Computed values

With PBE0-1/3, we obtain for LaF3 (#59) a calculated smallest direct gap of 11.44 eV. Experimentally, LaF3 (P-3c1) has a band gap of 9.7 eV.
Calculations on SnPtO4 (#65) ((100) biaxial strain, ε = +0.75%) with HSEsol yield a calculated smallest direct gap of 1.520 eV, an energy relative to the unstrained cell of 2.550 meV/atom and a mean in-plane stress, positive in tension of 4.785 GPa.
With HLE17, we obtain for GaAl4PAs4 (#160) a calculated smallest direct gap of 1.742 eV.
With TASK, we obtain for Cd2Be2SSe3 (#156) a calculated smallest direct gap of 2.505 eV.
Calculations on AgNCO (#11) (under an applied pressure of 3 GPa) with TPSSh yield a calculated smallest direct gap of 4.034 eV.
With TASK, we obtain for Se (#20) a calculated smallest direct gap of 1.822 eV. In experiments on Se (P3221), the smallest direct gap is 1.95 eV (at an unstated temperature).
With DFT (PBEsol), we obtain for 87R-SiC (R3m) (+1.5% uniaxial strain along [1-100], other dimensions held) a calculated smallest direct gap of 2.947 eV. In the lab, unstrained SiC (3C, F-43m) shows a smallest direct gap of 6.0 eV (298 K).
With rev-vdW-DF2, we obtain for Ge2Sb4SeTe7 (Pm) (+2.25% shear strain between [010] and [001]) (remark: doubtful: the gap is so narrow that the bands may be crossed or inverted) a calculated smallest direct gap of 0.220 eV.
Calculations on Sc2LiAgS4 (#46) (at the lattice parameters of Sc2LiAgSe4) with DFT (PBEsol) yield a calculated smallest direct gap of 1.032 eV.
Calculations on GeH3Cl (#36) (under an applied pressure of 4 GPa) with rev-vdW-DF2 yield a calculated smallest direct gap of 4.406 eV.
With hybrid DFT (HSE06), we obtain for LiNbRhIn (#216) (at the lattice parameters of LiNbRhAl) a calculated smallest direct gap of 1.519 eV, a shear modulus (Hill average) of 98.97 GPa, a Young's modulus (Hill average) of 259.7 GPa, an elastic constant C11 of 318.2 GPa, an elastic constant C12 of 186.5 GPa and an elastic constant C44 of 130.1 GPa.
With r2SCANh, we obtain for Ag3TiF7 (R3m) a calculated smallest direct gap of 2.955 eV and a median energy of the optical transitions of 9.110 eV.
Calculations on ZnAl3AsSe4 (P1) with hybrid DFT (HSE06) yield a calculated smallest direct gap of 3.293 eV.
With mBJ, we obtain for BaAgPSe4 (#82) (at the lattice parameters of BaAgPS4) a calculated smallest direct gap of 1.966 eV.
With HSE06+D3(BJ), we obtain for C10H12N2Te4 (#2) a calculated smallest direct gap of 2.563 eV and a hole mass (harmonic mean over directions) of 1.202 m_e.
Calculations on orthorhombic Ta3N5 (+3% [001] uniaxial strain) with HSE12s yield a calculated smallest direct gap of 2.522 eV.
Calculations on C5Cl8F4N2O (#15) with Hartree-Fock yield a calculated smallest direct gap of 14.00 eV.
Calculations on rhombohedral KNbO3 ((10-10) biaxial strain, ε = -1%) with GW (G0W0@LDA) yield a calculated smallest direct gap of 4.210 eV.
Calculations on BaSrAl4Te4Se4 (C222) with hybrid DFT (HSE06) yield a calculated smallest direct gap of 3.384 eV.
Calculations on Mg2GeO4 (#227) (under an applied pressure of 2.5 GPa) with hybrid DFT (HSE06) yield a calculated smallest direct gap of 5.393 eV and a hole mass (harmonic mean over directions) of 0.931 m_e. When Mg2GeO4 (spinel, Fd-3m) is measured, the optical gap is 5.1 eV (film, spectroscopic ellipsometry).
Calculations on Na2PdO3 (C2/m) with GW (G0W0@PBEsol) yield a calculated smallest direct gap of 2.562 eV.
With DFT (LDA), we obtain for BaScLiTe3 (#11) a calculated smallest direct gap of 0.520 eV.
With DFT (LDA), we obtain for TiSiO4 (#65) a calculated smallest direct gap of 1.057 eV.
Calculations on Cd5ZnS2Te4 (#8) with hybrid DFT (HSE06) yield a calculated smallest direct gap of 1.383 eV.